{"formula": "PdPtFeMn", "sg": "Pmmm", "xc": "PBE", "remark": "not the ground state", "average volume per atom [Å3/atom]": 14.6}
{"formula": "Al₃Co₂Ti", "sg": "P3̄m1", "xc": "MACE-MPA-0 (machine-learned potential)", "modulus of rigidity (Hill average) [GPa]": 46.00, "Young's modulus (Voigt–Reuss–Hill average) [GPa]": 120.8, "C11 [GPa]": 187.4, "C12 [GPa]": 75.08, "C13 [GPa]": 53.65, "C33 [GPa]": 232.4}
{"formula": "MoWS₃Te", "sg": "P3m1", "case": "+0.75% shear strain between [1-100] and [0001]", "xc": "PBE+D3(BJ)", "remark": "doubtful", "conduction-band effective mass [m_0]": 0.58}
{"formula": "BiZnCa₄", "sg": "P4mm", "xc": "r2SCAN+rVV10", "remark": "doubtful: it includes the strain energy of another functional's geometry", "formation enthalpy [eV atom⁻¹]": -0.46}
{"formula": "V₂Hf₃S₂Se₈", "sg": "P3m1", "xc": "PBE+D3(BJ)", "a [Å]": 3.567, "length of lattice vector c [Å]": 29.34, "ρ [g/cm³]": 6.849, "mean nearest-neighbor separation [Å]": 2.563, "shortest V–neighbor distance in the first coordination shell [Å]": 2.401, "longest V bond length in the first coordination shell [Å]": 2.555}
{"formula": "Ag3In3Sb2", "sg": "Pmm2", "xc": "PW91", "mean density of states in a window of roughly ±0.2 eV centred on E_F [states/eV per atom]": 0.407}
{"formula": "Zn₃SeTe₂", "sg": "C222", "xc": "PET-OMat-S (machine-learned potential)", "modulus of rigidity (Hill average) [GPa]": 27.01, "Young's modulus (Voigt–Reuss–Hill average) [GPa]": 68.96, "ν_H": 0.277, "speed of sound (longitudinal, polycrystalline) [km s⁻¹]": 3.843, "speed of sound (shear waves, polycrystal) [km s⁻¹]": 2.135, "Θ_D (elastic) [K]": 242.8}
{"formula": "HgRbBr₃", "sg": "Pm3̄m", "xc": "PET-OMat-S (machine-learned potential)", "remark": "without LO-TO splitting", "highest optical phonon frequency at Γ [cm⁻¹]": 131}
{"formula": "SnCdSi₂O₇", "sg": "C2", "case": "+1.5% biaxial strain in the (001) plane", "xc": "MACE-MPA-0 (machine-learned potential)", "average volume per atom [Å3/atom]": 12.5}
{"formula": "TiSi4C5", "sg": "R3m", "case": "-2% biaxial strain in the (0001) plane", "xc": "GFN1-xTB (tight binding)", "average volume per atom [Å3/atom]": 11.0}
{"formula": "Zn2SSe", "sg": "P3m1", "case": "-2.4% biaxial strain in the (0001) plane", "xc": "PBEsol", "m_h* (harmonic average over directions) [m_0]": 0.360, "E_strain [meV/atom]": 11.97, "average in-plane stress (tensile positive) [GPa]": -3.694}
{"formula": "InSc₂N₃", "sg": "Immm", "case": "-3.6% uniaxial strain along [100]", "xc": "r2SCAN", "remark": "without LO-TO splitting", "highest optical phonon frequency at Γ [cm⁻¹]": 594}
{"formula": "NaTaSO2", "sg": "P4/mmm", "case": "+2% biaxial strain in the (110) plane", "xc": "GW (G₀W₀@PBE)", "theoretical minimum direct band gap [eV]": 2.365}
{"formula": "LaMgKH₆", "sg": "P3m1", "case": "on the lattice of KMgYH6", "xc": "PBEsol", "theoretical minimum direct band gap [eV]": 2.824}
{"formula": "InTe", "case": "nanosheet, +1% biaxial strain in its plane", "xc": "LDA", "electron affinity (EA) [eV]": 4.11}
{"formula": "CdZn4SSe4", "sg": "R3m", "case": "-0.75% uniaxial strain along [0001]", "xc": "PBE", "E_strain [meV/atom]": 0.414, "stress along the uniaxial loading direction (positive for tension) [GPa]": -0.664}
{"formula": "SbAs", "sg": "R3m", "xc": "PBEsol", "remark": "without LO-TO splitting", "highest optical phonon frequency at Γ [cm⁻¹]": 171}
{"formula": "Zr3O", "sg": "P6322", "case": "+1.5% biaxial strain in the (10-10) plane", "xc": "MACE-MPA-0 (machine-learned potential)", "average volume per atom [Å3/atom]": 18.6, "measured": "unstrained Zr3O (R-3c): volume 17.83 Å³/atom (diffraction)"}
{"formula": "ZnPtAgGa", "sg": "F-43m", "xc": "PBE", "mean density of states in a window of roughly ±0.2 eV centred on E_F [states/eV per atom]": 0.335, "average Fermi velocity [10⁵ m/s]": 9.922}
{"formula": "Zn₂CoO₃", "sg": "Cmc2₁", "case": "spins alternating (001) planes", "xc": "PBE", "theoretical E_gap [eV]": 0.00}
{"formula": "Mn3FePd3Ni", "sg": "Imm2", "case": "+3% uniaxial strain along [100], other dimensions held", "xc": "PBEsol", "remark": "not the ground state", "mean nearest-neighbor separation [Å]": 2.602, "shortest Mn–neighbor distance in the first coordination shell [Å]": 2.593, "longest Mn bond length in the first coordination shell [Å]": 2.818}
{"formula": "AgCoFeCr", "sg": "F4̄3m", "case": "on the lattice of CrFeCoZn", "xc": "r2SCAN", "mean density of states in a window of roughly ±0.2 eV centred on E_F [states/eV per atom]": 0.892, "average Fermi velocity [10⁵ m/s]": 2.127, "spin polarisation of the electronic states near the Fermi level [%]": -13.48, "maximum local spin moment [Bohr magnetons]": 3.031}
{"formula": "BiCu₃", "sg": "Fm3̄m", "xc": "HSE06", "theoretical E_gap [eV]": 0.00}
{"formula": "MoNbSe₂S₂", "sg": "P3m1", "case": "P3m1 order with 20% unlike pairs", "xc": "PBE+D3(BJ)", "average volume per atom [Å3/atom]": 19.1}
{"formula": "HgPbS₂", "sg": "R3m", "xc": "PBE", "ρ [g/cm³]": 6.238, "mean nearest-neighbor separation [Å]": 2.667, "a [Å]": 4.291, "mean bond length between the Hg site and its 4 nearest neighbours [Å]": 2.616}
{"formula": "AlGaO₃", "sg": "R3c", "xc": "PBEsol", "theoretical E_gap [eV]": 3.60, "measured": "AlGaO3 (alloy, R-3c): band gap 6.45 eV (film, XPS energy-loss onset)"}
{"formula": "MnGaSr₂O₅F", "sg": "Pmmm", "case": "+4.5% shear strain between [100] and [001]", "xc": "PBE", "remark": "not the ground state; doubtful", "mean density of states in a window of roughly ±0.2 eV centred on E_F [states/eV per atom]": 0.097, "spin polarisation of the electronic states near the Fermi level [%]": 67.60}
{"formula": "NiPtFeMn", "sg": "Pmmm", "xc": "PBE", "mean density of states in a window of roughly ±0.2 eV centred on E_F [states/eV per atom]": 1.094, "spin polarisation of the electronic states near the Fermi level [%]": -38.66, "maximum local spin moment [Bohr magnetons]": 3.225}
{"formula": "InGaAlAs3", "sg": "Imm2", "xc": "PBEsol", "theoretical E_gap [eV]": 0.45}
{"formula": "BiInAg", "sg": "Imm2", "case": "-1% uniaxial strain along [010]", "xc": "PBE+D3(BJ)", "remark": "doubtful", "E_strain [meV/atom]": 0.297}
{"formula": "LaRh2As2", "sg": "P4/nmm", "case": "+1.5% biaxial strain in the (001) plane, other dimensions held", "xc": "vdW-DF", "mean density of states in a window of roughly ±0.2 eV centred on E_F [states/eV per atom]": 0.865, "E_strain [meV/atom]": 6.502, "average in-plane stress (tensile positive) [GPa]": 3.132}
{"formula": "Rh2O3(II)-type In₂O₃", "case": "+6.75% shear strain between [010] and [100]", "xc": "PBE", "E_strain [meV/atom]": 13.18, "stress in shear [GPa]": 4.853}